crystal & symmetry & case & functional & remark & result & measured \\
\hline
Ni1 Pd1 & P6₃/mmc & - & DFT-r2SCAN & - & D(E) averaged from about 0.2 eV below to about 0.2 eV above E_F 1.458 states/eV per atom; mean magnitude of the group velocity on the Fermi surface 2.618 10⁵ m/s; spin polarisation near the Fermi level -80.48 %; maximum local spin moment 0.989 μ_B & - \\
Ba1 O4 Sn3 & - & 2D sheet & HSE06@PBE & doubtful & electron affinity χ 3.3 eV & - \\
Si3 Sn1 & P4̄m2 & with the lattice vectors of GeSi₃ & GFN1-xTB (tight binding) & - & elastic modulus C11 154.5 GPa; elastic modulus C12 80.44 GPa; elastic modulus C13 99.71 GPa; elastic modulus C33 141.4 GPa; elastic modulus C44 -16.50 GPa & - \\
Hf3TiVN5 & Imm2 & +2% uniaxial strain along [010] & DFT-PBE & doubtful & lattice parameter a 3.122 Å; unit cell dimension b 4.512 Å; c 15.54 Å; crystal density 10.69 g/cm^3; avg. NN distance r_NN 2.185 Å; minimum distance from Hf to its nearest neighbors 2.175 Å & - \\
C2 Pb1 Si1 & R3m & with the lattice vectors of SnSiC₂ & HSE06@PBE & - & calculated bandgap energy 1.4 eV & - \\
Cd2 S1 Se1 & R3m & - & PET-OMat-S (machine-learned potential) & - & formation energy per atom -0.6 eV atom⁻¹ & - \\
Ge3 Si1 Sn2 & P3m1 & - & PET-OMAD-S (machine-learned potential) & - & formation energy per atom 0.1 eV atom⁻¹ & - \\
face-centered cubic palladium & - & - & DFT-PBE & - & crystal density 11.54 g/cm^3; avg. NN distance r_NN 2.787 Å; lattice parameter a 3.942 Å; average of the 12 shortest interatomic distances from the Pd site 2.787 Å & density = 12 g/cm³ (at STP), a = 3.89 Å (fcc) \\
Ga4 Se3 Te1 & P3m1 & (0001) in-plane biaxial strain of +1%, no out-of-plane cell relaxation & PBE+D3(BJ) & - & avg. NN distance r_NN 2.500 Å; minimum distance from Te to its nearest neighbors 2.631 Å; longest Te bond length in the first coordination shell 2.631 Å & - \\
Al2 O6 Sr1 Ti1 & R32 & at 6 GPa & MACE-MPA-0 (machine-learned potential) & - & cell volume per atom 10 A^3/atom & - \\
NbP (niobium phosphide) & I4₁md & biaxially strained by +0.75% in the (110) plane & DFT-PBE & - & calculated bandgap energy 0.0 eV & unstrained NbP (non-centrosymmetric tetragonal, I41md): band gap = 0 eV (metallic, no gap) \\
C1 Ge1 Si10 & Cm & - & GFN1-xTB (tight binding) & - & D(E) averaged from about 0.4 eV below to about 0.4 eV above E_F 0.112 states/eV per atom & - \\
AgCuHgI4 & P222 & +2.4% biaxial strain in the (100) plane, other dimensions held & DFT-PBE & - & min. optical phonon freq. at Γ (imag. as negative) 26.22 cm⁻¹ & - \\
S1 Se1 W1 & P6̄m2 & - & PBE+D3(BJ) & without LO-TO splitting & highest-frequency Γ mode without LO–TO splitting 428 cm⁻¹ & S1 Se1 W1 (P3m1): highest zone-centre phonon = 422 cm⁻¹ (film, 1 layer, 10 K, Raman) \\
Si3GeSn2 & I-4m2 & - & SevenNet-l3i5 (machine-learned potential) & without LO-TO splitting & highest-frequency Γ mode without LO–TO splitting 325 cm⁻¹ & - \\
TiGe2N4 & R3m & - & WC & - & formation energy per atom -0.7 eV atom⁻¹ & - \\
Pb₂ZrTiO₆ (PZT 50/50) & P4mm & under uniaxial strain of -2% in the [110] direction & DFT-PBEsol & - & strain energy 2.860 meV/atom; longitudinal stress in uniaxial tension (+) or compression (−) -3.325 GPa & - \\
KNbO3 & P4mm & - & MACE-MPA-0 (machine-learned potential) & - & cell volume per atom 14 A^3/atom & volume = 12.98 Å³/atom (diffraction) \\
C1 Pb1 Y3 & Pm3̄m & - & revPBE & - & cell volume per atom 24 A^3/atom & - \\
SiSn & F-43m & - & PET-OMat-S (machine-learned potential) & - & cell volume per atom 28 A^3/atom & - \\
La1 Sr1 & R3̄m & - & MS2 & - & D(E) averaged from about 0.2 eV below to about 0.2 eV above E_F 1.717 states/eV per atom; mean magnitude of the group velocity on the Fermi surface 2.601 10⁵ m/s & - \\
CdZnSeTe & P3m1 & -4.5% uniaxial strain along [1-100], other dimensions held & DFT-PBE & - & min. optical phonon freq. at Γ (imag. as negative) 34.51 cm⁻¹ & - \\
Co1 Mn1 Ni3 Pd3 & Pmm2 & - & SevenNet-l3i5 (machine-learned potential) & - & formation energy per atom 0.0 eV atom⁻¹ & - \\
S3 Sb4 Se1 Te2 & - & 2D sheet, uniaxial strain of +1% parallel to the shortest primitive vector & DFT-PBEsol & doubtful & ionisation energy 5.2 eV & - \\